DFT results

Crystal	Space group	Theory	Calculated band gap Eg [eV]	measured
CrFePt6	#123	r2SCAN meta-GGA	0.00	-
P2Te2S9	#9	HSE06 hybrid DFT	2.02	-
AsP	#166	HSE06 hybrid DFT	0.00	AsP (alloy, Cmce): band gap = 0.23 eV (FTIR absorption)
KTl2VF6	P21/c	HSE06 hybrid DFT	3.54	-
MnCrTi(PO4)3	#161	HSE06 hybrid DFT	3.80	-
Sc6SbAs2P3	#12	HSE06 hybrid DFT	0.00	-
CaYAgTe3	#62	r2SCAN+rVV10	1.10	-
CoFeS4	#14	r2SCAN meta-GGA	0.00	-
Rb4PtO4	#12	HSE06 hybrid DFT	1.49	-
CeAuBr6	#12	HSE06 hybrid DFT	0.97	-
Cs3VF6	R-3m	r2SCAN+U	1.91	-
NiVTe5	Cmcm	HSE06 hybrid DFT	0.00	-
Sr2NiPd4Ge3	#115	HSE06 hybrid DFT	0.00	-
Sr3CuSb2O9	C2/m	HSE06 hybrid DFT	2.11	-
SrY2Te4	#63	HSE06 hybrid DFT	1.06	-
Ag9Ge2O8(NO3)	#1	HSE06 hybrid DFT	1.26	-